Calculated properties

Measurements on PdHg (P4/mmm) find a volume of 16.91 Å³/atom (diffraction). We ran SevenNet-0 (machine-learned potential) on L10 PdHg and found that its atomic volume is 18.3 Å³ per atom.